DFT-r2SCAN run on MnAl (Pm-3m), substitutional indium on the manganese site (InMn), on 1 of 16 sublattice sites (remark: doubtful) finished: total magnetic moment per cell = 48.07 μ_B
PET-OMat-S (machine-learned potential) run on PtAu (P63/mmc), neutral Au-on-Pt antisite, 48-atom cell, Pt-rich finished: formation enthalpy = -0.05 eV
DD-PBE0 run on Mg2Al3GaO8 (Cm) finished: theoretical largest energy gap near the Fermi level = 7.429 eV, theoretical energy separation between the highest filled and lowest empty states = 7.429 eV
MS0 run on Fr2SnI4 (I4/mmm), (100) surface plane, 12.3 Å thick film finished: valence band maximum below the vacuum level = 4.66 eV
DFT-PBEsol run on Hg4AgPd4 (I4/mmm) finished: volume per atom = 17.2 Å³/atom
PBE0 run on Rb2Sb2Al2O7 (P-3m1), substitutional chlorine on the oxygen site (ClO) (5-fold site), on 1 of 14 sublattice sites (remark: doubtful) finished: theoretical largest energy gap near the Fermi level = 2.218 eV
DFT-r2SCAN run on L12 TiCo3 (Pm-3m), Ga substituting for Co, 1 in 24 (remark: doubtful: the cells may differ in a second way, such as a distortion that only some of them made, so their differences needn't come from the stated change) finished: ΔE_sub = -0.45 eV
DFT-r2SCAN run on BaIrGa2 (P63/mmc), (10-10) surface, 11.1 Å film finished: electron work function = 3.11 eV
DFT-HSE06 run on RhCu4Al5, (110) surface slab, t_film ≈ 9 Å, surface ∥ parent {310}_cubic, outermost Cu → Co (remark: doubtful) finished: largest single-site spin moment (m_max) = 1.816 μ_B
PBEsol+DMFT run on C14 TaCo2, substitutional hafnium on the cobalt site (HfCo) (site 1 of 2), on 1 of 24 sublattice sites finished: largest local d moment surviving at long times in the paramagnet = 0.423 μ_B, max. d-shell μ_inst = 1.517 μ_B
DFT-PBEsol run on Fr2LiInCl6 (Fm-3m), neutral Li interstitial, 30-atom cell, from the pure elements finished: formation enthalpy = -0.51 eV
DFT-PBEsol run on BaSO4 (Pnma), (001) surface, 7.1 Å film finished: EA = 1.39 eV
PBEsol+D3(BJ) run on sanguite (KCuCl3) (P21/c), (010) surface, 13.7 Å film (remark: not the ground state; doubtful) finished: E_surf = 0.50 J m-2
AM05 run on Al5P3Sb2 (Imm2), neutral phosphorus-site vacancy (VP) (site 1 of 2), 50-atom supercell, elemental reference states (remark: doubtful: it includes the strain energy of another functional's geometry) finished: formation enthalpy = 3.39 eV
r2SCAN+rVV10 run on Y2NiAl8 (P4/mmm), neutral yttrium-site vacancy (VY), 33-atom supercell, elemental reference states (remark: doubtful: it includes the strain energy of another functional's geometry) finished: formation enthalpy = 2.79 eV
DFT-r2SCAN run on CoPd3 (P4/mmm), (110) surface plane, 7.6 Å thick film finished: ⟨d_NN⟩ = 2.588 angstrom, distance between the top and bottom atomic planes of the slab = 5.799 angstrom, shortest nearest-neighbor distance = 2.513 angstrom
PBEsol+SOC run on AlB2-type MoB2, substitutional tantalum on the molybdenum site (TaMo), on 1 of 8 sublattice sites finished: electronic DOS in a window of about ±0.4 eV centered on the Fermi energy = 0.474 states/eV per atom
rev-vdW-DF2 run on Pd3Te8 (R-3), neutral antisite tellurium on the palladium sublattice (TePd), 33 atoms per supercell finished: electronic DOS in a window of about ±0.4 eV centered on the Fermi energy = 0.527 states/eV per atom
BEEF-vdW run on Pt2Cu3Al2 (R3m), (11-20) surface plane, 4.1 Å thick film finished: electronic DOS in a window of about ±0.2 eV centered on the Fermi energy = 0.673 states/eV per atom
DFT-PBEsol run on Zr2CoNi (P21/m) finished: volume per atom = 15.9 Å³/atom
mBEEF run on Ca2SiTeSe3 (Amm2) finished: volume per atom = 28.8 Å³/atom
DFT-PBEsol run on HfNiAl (P-62m), (10-10) surface plane, 5.9 Å thick film finished: electron work function = 3.97 eV
HSE12 run on Cd8Te3Se4S (Cm) (remark: doubtful: it includes the strain energy of another functional's geometry) finished: ΔE_mix vs. Pmc21 Cd2SeS and Pmc21 Cd2TeSe = 11.71 meV per atom
HSE03 run on TaMnGe (P-62m), Nb substituting for Ta, 1 in 9 finished: electronic DOS in a window of about ±0.4 eV centered on the Fermi energy = 0.394 states/eV per atom, spin polarization near the Fermi level = 28.06 %, total magnetic moment per cell = 28.44 μ_B, largest single-site spin moment (m_max) = 3.563 μ_B
HSEsol run on IrRhZnSn (F-43m), (110) surface, 8.8 Å film (remark: doubtful: it includes the strain energy of another functional's geometry) finished: E_surf = 1.58 J m-2
DFT-HSE06 run on Na3WO4Cl (P4/nmm) finished: lattice constant a = 7.523 angstrom, c = 5.358 angstrom [observed: a = 7.518, c = 5.36 Å (293 K, diffraction)]
SOGGA run on Ta3Ni4 (I4/mmm), (100) surface plane, 7.8 Å thick film finished: electron work function = 4.08 eV
PET-OMat-S (machine-learned potential) run on In3B3P5As (P3m1), substitutional gallium on the boron site (GaB) (next to 3 As and 1 P), on 1 of 9 sublattice sites finished: ΔE_sub = -1.11 eV
DFT-HSE06 run on V4AuCuC2 (P-6m2), neutral vanadium-site vacancy (v_V) (site 2 of 2), 32 atoms per supercell finished: electronic DOS in a window of about ±0.4 eV centered on the Fermi energy = 0.503 states/eV per atom
DFT-PBEsol run on Au7InSn2Sb2 (Fmmm) finished: electronic DOS in a window of about ±0.4 eV centered on the Fermi energy = 0.437 states/eV per atom
DFT-PBEsol run on Au3Ag2 (P4/m), neutral antisite silver on the gold sublattice (AgAu) (next to 8 Ag and 4 Au), Au-rich case, periodic cell with 30 atoms finished: formation enthalpy = 0.21 eV
DFT-r2SCAN run on Pd4NiAl5 (P4/mmm), (110) surface, 6.3 Å film finished: electron work function = 4.79 eV